Simulation summary

cubic HfO2 (Fm-3m) by MACE-MPA-0 (machine-learned potential) → θD^el 483.7 K; vs expt.: HfO2 (P21/c): Debye temperature 484 K (polycrystal, from elastic constants, from sonic-resonance elastic moduli)
CdSnBr₆, 2D sheet, fixed ZnSnBr₆ cell by DFT-PBE → electron affinity 5.10 eV
copper(II) fluoride (CuF₂), 2D sheet by DFT-r2SCAN → maximum site-projected spin moment 0.755 Bohr magnetons
HfLu (P-6m2), on the lattice of HfZr by MS2 → DOS near EF (about ±0.2 eV) 1.181 states/eV per atom, average vF 2.958 10⁵ m/s
Ag2I3 (R-3c) by LAK (remark: doubtful: it includes the strain energy of another functional's geometry) → E_f -0.39 eV atom⁻¹
NaLaPt10 (P6/mmm) by optB88-vdW (remark: doubtful: it includes the strain energy of another functional's geometry) → E_f -0.44 eV atom⁻¹
Bi₂Sb₄Se₆Te₃, 2D sheet, ε_biax = +2.4% in plane by PBE+D3(BJ) → valence band maximum below the vacuum level 5.69 eV
palladium antimonide (PdSb) (F-43m) by MACE-MPA-0 (machine-learned potential) → total energy with respect to the P63/mmc structure 377.0 meV per atom
HgTe (P3221), at 1 GPa by GW (G0W0 from PBE) → computed smallest direct gap 1.093 eV; vs expt.: HgTe (F-43m) at ambient pressure: band gap 0 eV (a semimetal, at an unstated temperature)
Ge5C3 (P-43m), +2% uniaxial strain along [001] by PET-OMat-S (machine-learned potential) → cell volume per atom 14.9 Å³ per atom
Au₄Pd₅Sn₃ (P3m1) by DFT-PBEsol → computed band-gap energy 0.00 eV
PdSn4 (Ccce), -1.5% uniaxial strain along [001], other dimensions held by DFT-PBEsol → computed band-gap energy 0.00 eV
Nb3VC2 (P3m1), +3% shear strain between [1-100] and [11-20] by DFT-PBE (remark: without LO-TO splitting) → ω_max(Γ) 654 cm⁻¹
ordered In₀.₅Al₀.₅P₀.₅Sb₀.₅ (Pmm2) by DFT (LDA) (remark: doubtful: the gap is so narrow that the bands may be crossed or inverted) → computed smallest direct gap 0.057 eV
Sc₂InN₃ (I4/mmm) by HSE03 → computed band-gap energy 1.40 eV
ordered Sn₀.₅Ge₀.₅O₂ (Cmmm), biaxially strained by +1% in the (001) plane by GLLB-SC → computed smallest direct gap 2.317 eV
cobalt monogermanide (CoGe) (R-3m), biaxially strained by +1% in the (11-20) plane by rev-vdW-DF2 → DOS near EF (about ±0.2 eV) 0.848 states/eV per atom, average vF 3.425 10⁵ m/s, DOS spin polarization near EF -19.42 %, maximum site-projected spin moment 0.266 Bohr magnetons
ordered TiSnS₂.₅Se₁.₅ (Pm), -1.6% uniaxial strain parallel to [100] by r2SCAN+D3(BJ) (remark: doubtful: the average over energy may be far from the value at the Fermi level itself, and can even change the other way) → DOS near EF (about ±0.4 eV) 0.199 states/eV per atom
MnVS₃ (C2), fixed MnPS₃ cell by rev-vdW-DF2 → maximum site-projected spin moment 2.980 Bohr magnetons
Cr3Te2Se (P-6m2) by DFT-PBEsol → E_f 0.07 eV atom⁻¹
GaAlO₃ (Cm) by DFT-PBEsol → smallest first-neighbour distance of gallium 1.823 angstrom, distance from Ga to its farthest first-shell neighbor 2.048 angstrom
In₄YAl₃N₈ (Cm) by HSE06@PBE → computed band-gap energy 1.85 eV
Ge₅C (Imm2) by DFT-PBE → DOS near EF (about ±0.2 eV) 0.080 states/eV per atom
LiAlHf₂O₆ (P4/mmm) by DFT-PBEsol → E_f -2.46 eV atom⁻¹
ordered Si₀.₅Ge₀.₅ (Cc), biaxially strained by -1% in the (010) plane by DFT-PBEsol → E(ε) − E(0) 2.433 meV per atom, mean in-plane normal stress in the tension-positive convention -1.838 GPa
GeSb₂Se₂Te₂ (I-4m2) by PET-MAD-S 1.6 (machine-learned potential) (remark: without LO-TO splitting) → ω_max(Γ) 135 cm⁻¹
BiRuO₃ (P4mm) by rev-vdW-DF2 → cell volume per atom 12.8 Å³ per atom
TiCr3Al2C2 (P3m1), +2% uniaxial strain along [11-20] by DFT-PBEsol → cell volume per atom 11.5 Å³ per atom
ordered CuIn₀.₅Al₀.₅O₂ (P-3m1), +2.4% uniaxial strain parallel to [1-100] by DFT-PBE → ⟨ε⊥⟩ -0.601 %
ordered In₀.₅Ga₁.₅O₃ (Cm) by MACE-MPA-0+D3(BJ) (machine-learned potential) → cell volume per atom 11.9 Å³ per atom
Ge₅Si₉ (R3m) by MACE-MPA-0 (machine-learned potential) (remark: without LO-TO splitting) → ω_max(Γ) 412 cm⁻¹
MgAs₂O₆ (P4₂/mnm) by PBE0@PBE → computed band-gap energy 3.19 eV